Computed values

Crystal; Symmetry; Case; Method; Result; experimental value
orthorhombic In3Ga2P5; Imm2; (100)-oriented surface, 8.0 Å film; WC; valence band maximum below the vacuum level 5.3 eV; -
orthorhombic Zr3NbN3; Cmcm; -; DFT-PBEsol; lowest optical-branch frequency at the BZ center (negative for an imaginary mode) 107.5 cm⁻¹; -
Ni2AuCu; P4mm; -; HSEsol; computed band gap E_g 0.0 eV; -
monoclinic Lu2Si2O7; C2/m; Sn incorporated on the Lu sublattice, 1 in 6; DSH; "computed maximum gap around the Fermi energy 3.458 eV; computed highest occupied to lowest unoccupied eigenvalue gap 2.786 eV; total magnetization of the cell 1 μB; maximum local spin moment 0.266 μB"; undoped Lu2Si2O7 (C2/m): optical gap = 7.15 eV (10 K, exciton peak in synchrotron VUV luminescence excitation)